First-principles data

According to DFT-PBE, a (110) film of FeRh (about 11 Å thick, with Zr for the outermost Fe) has an average nearest-neighbor distance ⟨dNN⟩ of 2.599 Å, a z_max − z_min of the atomic positions of 9.204 Å and a distance from a substituent to the closest unsubstituted atom of the slab of 2.637 Å.
According to DFT-PBE, the NbTaMo₂ (110) surface (Fm-3m, no. 225) (6.8 Å thick) has a work function φ of 4.60 eV.
According to DFT-PBE, Co₂AlSi₂ (P-3m1, no. 164) has a lattice constant a of 3.930 Å, a length of lattice vector c of 4.625 Å, a D_calc of 5.396 g/cm^3, an average nearest-neighbor distance ⟨dNN⟩ of 2.290 Å and a shortest nearest-neighbor distance of 2.265 Å.
According to DFT (LDA), a free-standing 2D crystal of ReAg₂Cl₆ (R-3, no. 148) (2 layers thick) has an ionisation energy of 6.27 eV.
According to PET-OMat-S+D3(BJ) (machine-learned potential), Ga₆SeS₅ (Cm, no. 8) has a V/N of 22.1 Å^3/atom.
At the PBE+D3(BJ) level, BiSbSeTe2 (Pm) shows a formation energy of -0.22 eV per atom.
At the DFT-PBE level, Nb_W in WO₃ (Im-3, no. 204) (12.5% Nb-doped) shows a lattice constant a of 7.697 Å, a ⟨dNN⟩ (dopant site, 6-fold coordination) of 1.966 Å and a ΔV_atom/V_atom of 1.123 %.
According to DFT-PBEsol, the Pt2Mo-type VNi₂ (010) surface (Immm, no. 71) (8.9 Å thick) (remark: doubtful: it includes the strain energy of another functional's geometry) has an E_surf of 3.59 J/m^2.
According to DFT-r2SCAN, SnGeCSi₅ (Cm, no. 8) has a formation energy of 0.29 eV per atom.
According to SCAN, Ga₄SbAs₃ (P-43m, no. 215) has a V/N of 24.2 Å^3/atom.
According to DFT (LDA), the D023 HfAl₃ (100) surface (I4/mmm, no. 139) (5.9 Å thick) has an E_surf of 1.97 J/m^2.
According to PET-MAD-S 1.6+D3(BJ) (machine-learned potential), the Ga₅P₂As₂Sb (11-20) surface (R3m, no. 160) (4.1 Å thick) has an E_surf of 0.67 J/m^2.
At the revPBE level, the (100) surface plane of TiO₂(B) (C2/m, no. 12) (11.7 Å thick) shows a computed energy band gap of 2.76 eV. When TiO2 (TiO2 (B), C2/m) is measured, the band gap is 3.0 eV (n-type).
According to HSE06@PBE, CsBe2BO3F2 (R32) has a computed largest Eg near the Fermi energy of 7.663 eV and a computed energy gap between occupied and unoccupied states of 7.663 eV. As measured, it has an optical gap of 8.23 eV (UV absorption edge).
According to PET-MAD-S 1.6 (machine-learned potential), InGa₂Sb₃ (Imm2, no. 44) has an arithmetic mean of the Voigt and Reuss shear moduli of 25.57 GPa, a Hill Young's modulus EH of 64.56 GPa, a Poisson's ratio (Voigt–Reuss–Hill average) of 0.262, a hardness (Vickers, empirical estimate) of 3.862 GPa, a longitudinal sound speed in the polycrystalline material of 3.778 km/s and a polycrystalline transverse sound velocity of 2.145 km/s.
At the DFT (LDA) level, InGaSe₂ (R3m, no. 160) shows a V/N of 25.9 Å^3/atom.
According to revTPSS, the HfZrO₄ (010) surface (Pc, no. 7) (15.7 Å thick) (remark: doubtful: it includes the strain energy of another functional's geometry) has an E_surf of 1.47 J/m^2.
At the DFT-PBE level, Si7Ge (P-43m) shows an arithmetic mean of the Voigt and Reuss shear moduli of 61.00 GPa, a Hill Young's modulus EH of 147.8 GPa, an enthalpy of mixing ΔH_mix with respect to pure Fd-3m germanium and Fd-3m silicon of 7.438 meV/atom, a Poisson's ratio (Voigt–Reuss–Hill average) of 0.211, a hardness (Vickers, empirical estimate) of 9.212 GPa and a longitudinal sound speed in the polycrystalline material of 7.874 km/s.
At the PBE+D3(BJ) level, Bi substituting for Mo (site 1 of 3) in Mo3ReS8 (Pmm2) (1 in 6) shows a D(E) averaged from about 0.4 eV below to about 0.4 eV above EF of 0.413 states/eV per atom.
According to DFT-r2SCAN, TaFe₃ (Fm-3m, no. 225) has a V/N of 13.1 Å^3/atom.
According to DFT-PBE, the Sn₃CGe₂ (11-20) surface (P3m1, no. 156) (6.2 Å thick) has an average nearest-neighbor distance ⟨dNN⟩ of 2.400 Å, a slab thickness between the outermost nuclei of 5.256 Å and a shortest nearest-neighbor distance of 1.442 Å.
At the DFT-r2SCAN level, the Sc₂InN₃ (10-10) surface (P-3m1, no. 164) (11.3 Å thick) shows a computed Eg (direct) of 0.527 eV.
According to DFT (LDA), the SnGe (10-10) surface (P6₃mc, no. 186) (3.7 Å thick hydrogen-passivated film) has an ionisation energy of 4.97 eV.
According to DFT-PBE, Y₄AlGaN₆ (R3, no. 146) (remark: doubtful: it includes the strain energy of another functional's geometry) has a formation energy of -1.19 eV per atom.